First-principles data

Crystal; Space group; Theory; Remark; Volume per atom [Å^3/atom]; experimental value
PbSnMo6; Pm-3; PET-OMat-S (machine-learned potential); -; 17; -
Mn8Co2PtFe; Pm; r²SCAN; doubtful; 14; -
Mo3Nb; Immm; GGA-PBEsol; -; 16; -
Hg2Cd2SeTe2S; Cm; Stillinger-Weber (force field); -; 30; -
Zn2Rh4Sc2B; I4/mmm; LDA; -; 14; -
In8Au2Ir2CaSr3; Cm; GGA-PBEsol; -; 24; -
ZnRu5Nb4; P4/mmm; r²SCAN; -; 15; -
V2Se5; Pmmn; HSE06+D3; -; 29; -
ZrSrN2; Imma; HSE; -; 14; -
NbTaY6O14; C2; MACE-MPA-0+D3(BJ) (machine-learned potential); -; 13; -
W5Ta3; Im-3m; r2SCAN+D3(BJ)-ATM+SOC; -; 16; -
Au2PdMg4; R-3m; PET-OMAD-S (machine-learned potential); -; 18; -
Nb2O3; R-3; GGA-PBEsol; -; 13; -
CsRbMgMnF6; Pmmm; SevenNet-0+D3(BJ) (machine-learned potential); -; 15; -
GaZn2LaGe; Imm2; r²SCAN; -; 20; -
LaSeO3F; P21/m; r²SCAN; -; 19; -
Sr4S3; R-3m; PET-MAD-S 1.6 (machine-learned potential); -; 32; -
Cu2AgCa2; C2/c; r²SCAN; -; 21; -
ordered Al0.5In0.5N; P4/mmm; SevenNet-0 (machine-learned potential); -; 11; -
Ag2SrGeS4; Pmn21; HSE; -; 25; -
ZnPd7Sb2As2; I4/mmm; SevenNet-0 (machine-learned potential); -; 19; -
Ni3Co2; I4/mmm; EAM (force field); -; 12; -
IrCuS2; P2/m; r²SCAN; -; 17; -
Al4NiCo2Rh; R-3m; PET-OMat-S (machine-learned potential); -; 12; -
TiVO4; I-4m2; GGA-PBEsol; -; 11; -
Zr2N2BrI; Pmm2; r2SCAN+D3(BJ); -; 23; -
InSb2Te4; R-3m; r2SCAN+D3(BJ); -; 31; -
CuAg3O4; Fmmm; GGA-PBEsol; -; 13; -
FeCo3Ni3; P63/m; SevenNet-0 (machine-learned potential); -; 11; -
NiCu2Co3W2; C2; SevenNet-0 (machine-learned potential); -; 12; -
orthorhombic Sb2Se3; Pnma; LDA; -; 26; volume 27.09 Å³/atom (diffraction)
LuY4P5; I4/m; r²SCAN; -; 23; -